formula & symmetry & functional & calculated bandgap energy [eV] & experiment \\
\hline
orthorhombic ZnLuCsTe3 & Cmcm, No. 63 & HSE & 2.1 & - \\
KSr(CO3)F & P-6m2 & HSE & 5.9 & optical gap 6.36 eV (single crystal, UV transmission cut-off wavelength) \\
monoclinic GaZnAgS3 & P2_1, No. 4 & r2SCAN+rVV10 & 1.9 & - \\
hexagonal Zn3LuAs3 & P6_3/mmc, No. 194 & HSE & 0.8 & - \\